Calculated properties

Within r²SCANh, Bi6MoO12 [R-3] is found to have a volume of 15.4 Å³ per atom.

Within r2SCAN, Y3S4 [Cmmm] is found to have a volume of 24.0 Å³ per atom.

perovskite yttrium scandate was studied in HSE06, where its volume equals 12.2 Å³ per atom.

Within r2SCAN, Th2IrAu [Fm-3m] is found to have a volume of 24.1 Å³ per atom.

beta-calcium nitride was studied in rev-vdW-DF2, where its volume equals 17.9 Å³ per atom.

Within r²SCAN+U, nickel orthosilicate [Fd-3m] is found to have a volume of 9.3 Å³ per atom. As measured, it has a volume of 9.30 Å³/atom (293 K, diffraction).

KLi6TaO6 [R-3m] was studied in HSE06, where its volume equals 9.9 Å³ per atom.

Within r2SCAN, Ca2Pd2Ge [Fdd2] is found to have a volume of 21.4 Å³ per atom.

U2Ge3Si3 [Pmmm] was studied in r2SCAN, where its volume equals 17.6 Å³ per atom.

Within r2SCAN, SrV4O10 [P-1] is found to have a volume of 12.8 Å³ per atom.

ZrCuSiAs-type LaMnAsO [P4/nmm] was studied in r2SCAN, where its volume equals 19.2 Å³ per atom.

Within r²SCAN+rVV10, SrGe2O3 [Cmcm] is found to have a volume of 17.5 Å³ per atom.